Simulation summary

## AlIn4Sb5 in R3m, No. 160
BLYP+D3(BJ) results
computed band gap Eg: 0.00 eV

## L12-ordered CoNi3, +2.4% biaxial strain in the (001) plane, other dimensions held
r2SCAN results
computed band gap Eg: 0.00 eV

## BAl3P3Sb in Amm2, No. 38
PET-OMat-S (machine-learned potential) results
remark: without LO-TO splitting
highest Γ-point phonon frequency: 591 cm^-1

## HgK2SiS3Se in Cm, No. 8
WC results
CBM effective mass: 0.24 m_e

## ZrSrSi2O7 in Cmcm, No. 63
PBEsol results
cell volume per atom: 13.0 Å3/atom
experiment: ZrSrSi2O7 (P21/c): volume = 13.28 Å³/atom (295 K, diffraction)

## Ge3Si7 in Imm2, +1% uniaxial strain along [010]
SevenNet-l3i5 (machine-learned potential) results
elastic strain energy: 0.748 meV/atom
uniaxial stress (tension positive): 1.124 GPa

## In2PSb in R3m, No. 160
MACE-MPA-0 (machine-learned potential) results
VRH shear modulus G: 18.27 GPa
Young's modulus E in the Hill approximation: 48.64 GPa
elastic stiffness coefficient c11: 80.55 GPa
elastic stiffness coefficient c12: 36.45 GPa
elastic stiffness coefficient c13: 30.98 GPa
elastic stiffness coefficient c33: 74.40 GPa

## Ti2WAl3 in P-3m1
PBEsol results
product of resistivity and electron mean free path in the ab plane: 36.87 10⁻¹⁶ Ω m²
ρ0λ along c: 12.05 10⁻¹⁶ Ω m²
Hill-averaged Poisson ratio: 0.307
polycrystalline longitudinal sound velocity: 5.931 km/s
aggregate shear-wave velocity VS: 3.129 km/s
θD from the mean sound velocity: 418.7 K

## stannite-type SnCdCu2Te4
PBEsol results
unit-cell parameter a: 6.201 Å
c lattice constant: 12.28 Å
mass density: 6.111 g cm⁻³
average nearest-neighbor distance ⟨dNN⟩: 2.618 Å
experiment: a = 6.198, c = 12.256 Å (powder), density = 6.127 g/cm³ (stannite, 300 K, X-ray)

## AlGa2InO6 in R-3, No. 148, at 5 GPa
r2SCAN results
remark: without LO-TO splitting
highest Γ-point phonon frequency: 725 cm^-1

## Al3InN2As2 in P3m1, No. 156, +2.4% shear strain between [1-100] and [11-20]
r2SCAN results
lowest Γ-point phonon frequency excluding acoustic modes (imaginary reported as negative): 58.71 cm^-1

## SnCdK2S3Se in Cm, No. 8
PET-MAD-S 1.6 (machine-learned potential) results
cell volume per atom: 29.0 Å3/atom

## Nb2MgO5 in Cmcm, No. 63
PET-OMat-S (machine-learned potential) results
cell volume per atom: 14.6 Å3/atom

## Zn3MgO2S2 in Pmm2, No. 25
r2SCAN results
CBM effective mass: 0.33 m_e

## Mg3HgS4 in P-43m, +2% biaxial strain in the (110) plane
PBEsol results
cell volume per atom: 23.7 Å3/atom

## RbCdCl3 in P63/mmc, +0.75% biaxial strain in the (10-10) plane
ωB97X results
computed minimum direct energy gap: 9.646 eV